First-principles data

Crystal & Symmetry & System & experiment & Theory & Remark & Result \\
\hline
cobalt nickel oxide Co5NiO8 & R3m & - & - & r2SCAN & - & maximum site-projected spin moment 2.560 μB \\
manganese gallium germanide Mn6GaGe & P4/mmm & under biaxial strain of +2% in the (100) plane, other dimensions fixed & - & PET-OMat-S (machine-learned potential) & - & energy relative to the unstrained structure 9.044 meV per atom; mean in-plane stress (negative in compression) 6.154 GPa \\
FeGaAl & I4mm & - & - & PBEsol+DMFT & - & largest local d moment surviving at long times in the paramagnet 0.203 μB; maximum equal-time d-shell moment 1.647 μB; m*/m_band 1.468 \\
IrPd & I41/amd & on the lattice of IrNi & - & r2SCAN & - & elastic Debye temperature θD 479.4 K \\
SnPbTeSe & Pmm2 & - & - & HSE06 & - & volume per atom 31.5 Å³ per atom \\
CaKSbBr2Cl4 & C2 & - & - & PBEsol & - & formation energy per atom -1.63 eV per atom \\
Zn5HgS5Se & P3m1 & [0001] axis strained uniaxially by -2.4% & - & LDA & - & energy relative to the unstrained structure 4.564 meV per atom; uniaxial normal stress (compression negative) -2.925 GPa \\
Ba2ScS4 & I4/mmm & - & - & PBEsol & - & volume per atom 26.5 Å³ per atom \\
intermetallic Nb2CoAl3 & Cmmm & - & - & vdW-DF-C09 & - & density of states within about 0.2 eV of the Fermi energy 0.682 states/eV per atom; spin polarization ratio near the Fermi energy -20.83 %; maximum site-projected spin moment 0.456 μB \\
intermetallic CoNiPt6 & I4/mmm & - & - & r2SCAN & - & volume per atom 14.3 Å³ per atom \\
intermetallic Ag7Ni3 & C2/m & - & - & EAM (force field) & without LO-TO splitting & top zone-centre optical mode 243 cm-1 \\
15R-SiC & R3m & shear strain of +0.75% between the [11-20] and [1-100] directions & - & Tersoff (force field) & - & energy relative to the unstrained structure 0.379 meV per atom; τ_shear 1.604 GPa \\
intermetallic Ba5Mg & Cmmm & - & - & HISS & - & transverse elastic wave velocity in the polycrystal 1.293 km/s; elastic Debye temperature θD 110.3 K \\
BaPbTe2 & P4/mmm & - & - & vdW-DF-C09 & - & formation energy per atom -1.13 eV per atom \\
intermetallic Hf3Zr2TiCu6 & Cmm2 & - & - & r2SCAN+D3(BJ) & doubtful: it includes the strain energy of another functional's geometry & formation energy per atom -0.12 eV per atom \\
chalcopyrite InCuTe2 & - & - & band gap = 1.06 eV & r2SCAN0 & - & calculated Eg (direct) 1.844 eV \\